Calculated properties

| formula | space group | system | measured | theory | remark | mean atomic volume [Å³/atom] |
|---|---|---|---|---|---|---|
| elemental cadmium | R$\bar{3}$m | - | Cd (P63/mmc): volume 21.59 Å³/atom (diffraction) | PET-MAD-S 1.6 (machine-learned potential) | - | 22.0 |
| SnVS$_{4}$ | P2/m | +1.5% biaxial strain in the (100) plane | - | PBE+D3(BJ) | not the ground state | 19.8 |